crystal & space group & system & method & remark & result & experiment \\
\hline
Se & P3_121, No. 152 & neutral interstitial copper (Cu_i), 27-atom cell, from the pure elements & PET-OMat-S (machine-learned potential) & doubtful: it relaxed to a cell whose proportions differ from the given one's by over 8% & defect formation energy 0.55 eV & - \\
InSe & R3m & - & optB88-vdW & - & formation energy -0.53 eV per atom & formation enthalpy -118 kJ/mol (at 298 K) \\
TiTaC2 & Pmm2 & neutral Ti vacancy, 32-atom cell & PBE & doubtful & density of states within about 0.4 eV of the Fermi energy 0.479 states/eV per atom & - \\
LiAl5O8 & Pmna & neutral O vacancy (site 2 of 3), 28-atom cell & HSE06@PBE & - & computed widest band gap in the vicinity of the Fermi level 3.759 eV; computed energy gap between occupied and unoccupied states 3.759 eV & - \\